Simulation summary

Formula; Symmetry; System; expt.; Method; Result
SiO2 (silicon dioxide); Ima2, #46; +0.75% (100) biaxial strain; unstrained SiO2 (hexagonal): density = 2650 kg/m³ (298 K); PBEsol; "cell parameter a 9.813 Å; cell parameter along the b axis 8.634 Å; c 5.161 Å; crystallographic density Dx 1.825 g cm⁻³; mean NN distance 1.614 Å; minimum first-shell distance around O 1.608 Å"
PtMoS4; P2/m; at 1 GPa; -; rev-vdW-DF2; "cell parameter a 5.146 Å; cell parameter along the b axis 3.393 Å; c 6.232 Å; crystallographic density Dx 6.400 g cm⁻³; mean NN distance 2.411 Å"
Sn2HF; P-4m2, #115; under 6 GPa pressure; -; PBE; "cell parameter a 3.159 Å; c 6.802 Å; crystallographic density Dx 6.296 g cm⁻³; mean NN distance 2.250 Å; avg. NN distance at the Sn site (2 neighbors) 2.174 Å"
In2Ga6Se5S3; P3m1, #156; under 1 GPa pressure; -; PBE+D3(BJ); "cell parameter a 3.751 Å; c 31.32 Å; crystallographic density Dx 4.957 g cm⁻³; mean NN distance 2.466 Å; minimum first-shell distance around In 2.500 Å; longest In–X distance (X = first-shell neighbor) 2.604 Å"
Pb4S3Se; R-3m, #166; -; -; PBE; "cell parameter a 4.284 Å; c 41.98 Å; crystallographic density Dx 7.494 g cm⁻³; mean NN distance 3.020 Å; minimum first-shell distance around S 3.009 Å; longest S–X distance (X = first-shell neighbor) 3.012 Å"
intermetallic ZrVMn; Imma, #74; -0.75% uniaxial deformation along [010]; -; PBE; "cell parameter a 5.069 Å; cell parameter along the b axis 5.140 Å; c 7.086 Å; crystallographic density Dx 7.092 g cm⁻³; mean NN distance 2.660 Å; minimum first-shell distance around Mn 2.529 Å"
sodium tantalum niobium oxide (Na2TaNbO6); R3, #146; +1.5% (0001) biaxial strain; -; PBE; "cell parameter a 5.463 Å; c 15.79 Å; crystallographic density Dx 5.076 g cm⁻³; mean NN distance 2.020 Å; minimum first-shell distance around Na 2.415 Å; longest Na–X distance (X = first-shell neighbor) 2.546 Å"
HfTa; Cmmm; -; -; PBE; "cell parameter a 3.439 Å; cell parameter along the b axis 4.799 Å; c 4.841 Å; crystallographic density Dx 14.94 g cm⁻³; mean NN distance 2.952 Å; minimum first-shell distance around Ta 2.952 Å"
Gd2CuO4 (gadolinium cuprate); I4/mmm, #139; -; a = 3.89, c = 11.8 Å (diffraction); PBEsol; "cell parameter a 3.858 Å; c 11.78 Å; crystallographic density Dx 8.370 g cm⁻³; mean NN distance 2.118 Å; minimum first-shell distance around Gd 2.260 Å; longest Gd–X distance (X = first-shell neighbor) 2.260 Å"
Ta2NbCN2; Imm2; -; -; PBE; "cell parameter a 5.871 Å; cell parameter along the b axis 9.232 Å; c 5.223 Å; crystallographic density Dx 11.61 g cm⁻³; mean NN distance 2.100 Å; minimum first-shell distance around C 2.085 Å"
Li6CSe; P-6m2, #187; under 9 GPa pressure; -; r²SCAN; "cell parameter a 3.863 Å; c 6.886 Å; crystallographic density Dx 2.475 g cm⁻³; mean NN distance 2.080 Å; minimum first-shell distance around C 1.997 Å; longest C–X distance (X = first-shell neighbor) 1.997 Å"
TaCrP8; C2; -; -; PBEsol; "cell parameter a 5.266 Å; cell parameter along the b axis 11.01 Å; c 5.806 Å; crystallographic density Dx 5.068 g cm⁻³; mean NN distance 2.232 Å; conventional unit cell angle β 110.7 deg"
intermetallic Nb3FeCo8; P63mc, #186; -; -; PBE; "cell parameter a 4.733 Å; c 15.37 Å"
neodymium manganese germanide (NdMn2Ge9); C2/c, #15; -; -; PBE; "cell parameter a 6.434 Å; cell parameter along the b axis 22.88 Å; c 6.370 Å; conventional unit cell angle β 90.30 deg"
HgSiBi2; P3m1, #156; under 3 GPa pressure; -; PBEsol; "cell parameter a 4.432 Å; c 7.467 Å; crystallographic density Dx 8.454 g cm⁻³; mean NN distance 2.684 Å; minimum first-shell distance around Hg 2.766 Å; longest Hg–X distance (X = first-shell neighbor) 2.828 Å"
Al2NP; P3m1, #156; -; -; PBEsol; "cell parameter a 3.460 Å; c 5.765 Å; crystallographic density Dx 2.750 g cm⁻³; mean NN distance 2.025 Å; minimum first-shell distance around P 2.247 Å; longest P–X distance (X = first-shell neighbor) 2.359 Å"
alpha-Sr2VO4; I4/mmm; -0.75% biaxial strain in the (110) plane; unstrained Sr2VO4 (I4/mmm): a = 3.837, c = 12.543 Å (powder, 280 K, high-resolution synchrotron XRD); r²SCAN; "cell parameter a 3.795 Å; c 12.64 Å; crystallographic density Dx 5.296 g cm⁻³; mean NN distance 2.089 Å; minimum first-shell distance around V 1.897 Å; longest V–X distance (X = first-shell neighbor) 1.995 Å"
Nb4CN3; Imm2, #44; +3.6% uniaxial deformation along [010]; -; PBEsol; "cell parameter a 2.939 Å; cell parameter along the b axis 11.80 Å; c 5.090 Å; crystallographic density Dx 8.010 g cm⁻³; mean NN distance 2.243 Å; minimum first-shell distance around C 2.240 Å"
zirconium chromium rhenium carbide (Zr9Cr3ReC); P63/mmc, #194; -; -; PBE; "cell parameter a 8.440 Å; c 8.323 Å"
CaCu5-type LaCo5; -; -0.75% (0001) biaxial strain; unstrained LaCo5 (P6/mmm): a = 5.12, c = 3.98 Å, density = 8.03 g/cm³ (approximate); PBE; "cell parameter a 4.998 Å; c 3.986 Å; crystallographic density Dx 8.348 g cm⁻³; mean NN distance 2.531 Å; minimum first-shell distance around Co 2.461 Å; longest Co–X distance (X = first-shell neighbor) 2.499 Å"
zircon-type cerium orthovanadate; -; -; a = 7.399, c = 6.482 Å (zircon, powder XRD), density = 4730 kg/m³ (295 K); PBE; "cell parameter a 7.371 Å; c 6.476 Å; crystallographic density Dx 4.815 g cm⁻³; mean NN distance 1.849 Å; minimum first-shell distance around Ce 2.403 Å; longest Ce–X distance (X = first-shell neighbor) 2.512 Å"
Sc2Ge2Te5; P-3m1, #164; under 8 GPa pressure; -; rev-vdW-DF2; "cell parameter a 3.976 Å; c 16.26 Å; crystallographic density Dx 6.515 g cm⁻³; mean NN distance 2.819 Å; minimum first-shell distance around Sc 2.773 Å; longest Sc–X distance (X = first-shell neighbor) 2.936 Å"
intermetallic TaW6; I4/mmm, #139; -1.5% (001) biaxial strain; -; PBE; "cell parameter a 3.150 Å; c 22.74 Å; crystallographic density Dx 18.89 g cm⁻³; mean NN distance 2.742 Å; minimum first-shell distance around W 2.733 Å; longest W–X distance (X = first-shell neighbor) 2.791 Å"
MgCdTe2; P4/mmm; -; -; LDA; "cell parameter a 4.173 Å; c 5.909 Å; crystallographic density Dx 6.324 g cm⁻³; mean NN distance 2.951 Å; minimum first-shell distance around Mg 2.951 Å; longest Mg–X distance (X = first-shell neighbor) 2.955 Å"
manganese iron carbide (Mn3FeC3); Cmcm, #63; -; -; PBE; "cell parameter a 2.914 Å; cell parameter along the b axis 7.881 Å; c 10.27 Å"
GdHgPb; P63/mmc; -; -; PBE; "cell parameter a 5.207 Å; c 7.025 Å; crystallographic density Dx 11.38 g cm⁻³; mean NN distance 3.165 Å"
TeSe3; Cmmm, #65; -; -; r²SCAN; "cell parameter a 5.667 Å; cell parameter along the b axis 8.312 Å; c 4.208 Å; crystallographic density Dx 6.108 g cm⁻³; mean NN distance 2.834 Å"
C15 TaV2; Fd-3m, #227; -; a = 7.16 Å (diffraction); PBE; "cell parameter a 7.129 Å; crystallographic density Dx 10.37 g cm⁻³; mean NN distance 2.665 Å"
MgSnO2; P4mm; -; -; rev-vdW-DF2; "cell parameter a 3.930 Å; c 13.65 Å; crystallographic density Dx 4.136 g cm⁻³; mean NN distance 2.102 Å"
rock salt germanium monosulfide; -; -; GeS (amorphous): density = 3.31 g/cm³; r²SCAN; "cell parameter a 5.389 Å; crystallographic density Dx 4.444 g cm⁻³; mean NN distance 2.694 Å; minimum first-shell distance around S 2.694 Å; longest S–X distance (X = first-shell neighbor) 2.694 Å"
cobalt cadmium boride (CoCdB2); Amm2, #38; under 5 GPa pressure; -; PBEsol; "cell parameter a 2.923 Å; cell parameter along the b axis 2.705 Å; c 10.46 Å; crystallographic density Dx 7.747 g cm⁻³; mean NN distance 2.002 Å; minimum first-shell distance around Cd 2.619 Å"
magnesium cadmium zinc sulfide (Mg2CdZnS4); I-42m, #121; +2.4% (001) biaxial strain; -; PBE; "cell parameter a 5.849 Å; c 10.89 Å; crystallographic density Dx 3.163 g cm⁻³; mean NN distance 2.429 Å; minimum first-shell distance around Cd 2.585 Å; longest Cd–X distance (X = first-shell neighbor) 2.585 Å"